Calculated properties

crystal; symmetry; system; method; result; measured
CoNi3; R-3m; -; r2SCAN; mean atomic volume 10.6 Å^3/atom; -
Cs2HgSe2; Pbam; -; r²SCAN+rVV10; magnetic moment 0.00 μ_B/atom; -
Ta3Mo2Os; No. 65; -; r2SCAN; E_form -0.36 eV per atom; -
Hf4CO; No. 14; -; r2SCAN; "shear elastic modulus 108 GPa; Young modulus 271 GPa"; -
ordered Mg0.5Cd0.5Se0.5S0.5; No. 156; -; HSEsol; magnetic moment 0.00 μ_B/atom; -
PrRuGe; P4/nmm; (001) surface; r2SCAN; surface energy 0.52 J/m^2; -
gamma2-Mn5Al8; No. 160; (01-12) surface; r2SCAN; surface energy 1.59 J/m^2; -
zircon-type HfSiO4; -; -; r²SCAN, quasi-harmonic to first order; αc (300 K, r²SCAN) 4.3 ppm/K; linear thermal expansion coefficient 5.1 10⁻⁶/K (along c, 293 to 1293 K)